DFT results

Within HSE06, Mg2 S1 Se1 (#115) (-2% biaxial strain parallel to (001)) is found to have a calculated energy gap of 3.81 eV.
Cu3Au-type MnNi3 was studied in PET-OMat-S (machine-learned potential), where its B0 equals 178 GPa.
Ge1 Hf1 O7 Sc2 (#8) (-1% biaxial strain parallel to (001)) was studied in r2SCAN, where its me* equals 1.73 mₑ.
Bi1 Ge1 S4 Sb1 (#160) was studied in SCAN (remark: doubtful: the gap is so narrow that the bands may be inverted), where its directional harmonic mean hole mass ⟨1/mh*⟩⁻¹ equals 0.382 mₑ.
δ-MgB2H8 (+0.5% biaxial strain parallel to (100)) was studied in LDA, where its me* equals 0.52 mₑ.
Zn2HgSeTe2 (I-4m2) was studied in HSE03, where its calculated energy gap equals 0.93 eV.
C1 Ni1 O3 (#167) (uniaxial strain ε = +2% along [11-20]) was studied in r2SCAN, where its net spin moment equals 0.00 Bohr magnetons per atom.
Within PBEsol, Ge2SSe3 (C2) (-2.4% biaxial strain in the (001) plane) is found to have a volume per atom of 25.4 Å³ per atom.
Within GFN1-xTB (tight binding), C3 N1 Ti4 (#221) (uniaxial strain ε = -1.5% along [001]) is found to have a strain energy per atom of 2.400 meV/atom and a σ (uniaxial, tension positive) of -5.636 GPa.
Ta7 W1 (#229) (+3% biaxial strain parallel to (001)) was studied in EAM (force field), where its strain energy per atom equals 23.88 meV/atom and its ⟨σ∥⟩ (tension positive) equals 7.193 GPa.
Within HSE06@PBE, O5 Ta2 (#65) (+1% biaxial strain parallel to (100)) is found to have a calculated energy gap of 3.98 eV. In the lab, unstrained O5 Ta2 (phase not stated) shows a band gap of 4.2 eV (300 K).
Within PBE, fluorite-type LaH2 (#225) is found to have an enthalpy of formation of -0.63 eV/atom. Experimentally, it has a formation enthalpy of -208 kJ/mol (298 K).
Within PBEsol, In2GaAlO6 (P-6m2) (remark: without LO-TO splitting) is found to have a highest Γ-point phonon frequency of 717 cm⁻¹.
Within PBEsol, a two-dimensional structure of S1 Se1 Zr1 is found to have a calculated energy gap of 0.56 eV.
Ca1 Hf2 O6 Sr1 (#121) (-2.4% biaxial strain parallel to (001)) was studied in LDA (remark: doubtful), where its directional harmonic mean hole mass ⟨1/mh*⟩⁻¹ equals 0.812 mₑ.
Within PBEsol, Dy1 Hf2 Zr1 (#25) is found to have a volume per atom of 23.1 Å³ per atom.
Nb2Mo3 (C2/m) (-1% uniaxial strain along [100]) was studied in PBEsol, where its calculated energy gap equals 0.00 eV.
Within LDA, SrGa2HfO6 (R32) (remark: doubtful: it includes the strain energy of another functional's geometry) is found to have an enthalpy of formation of -2.83 eV/atom.
Within PET-OMat-S (machine-learned potential), Ca2CrNiO6 (P4/mmm) is found to have a volume per atom of 11.1 Å³ per atom.
Within MACE-MPA-0 (machine-learned potential), Ba2 O6 Sn1 Zr1 (#123) (+1.2% biaxial strain parallel to (001)) is found to have a strain energy per atom of 3.736 meV/atom and a ⟨σ∥⟩ (tension positive) of 3.226 GPa.
Within GW (G0W0@PBE), B1 AgCl is found to have a calculated energy gap of 2.13 eV. As measured, it has a band gap of 3.0 eV.
A two-dimensional structure of Pt1 S8 Sn1 Zr2 (using the Zr2SnPtSe8 cell parameters) was studied in PW91, where its E_vac − E_VBM equals 6.51 eV.
Ba3IrMn2O9 (R3m) (-4.5% biaxial strain in the (0001) plane) was studied in PBEsol, where its net spin moment equals 0.06 Bohr magnetons per atom.
C1 Cr2 N1 (#166) (spin-restricted) was studied in PBEsol (remark: doubtful: it includes the strain energy of another functional's geometry), where its E − E(FM start) equals 75.57 meV per Cr atom.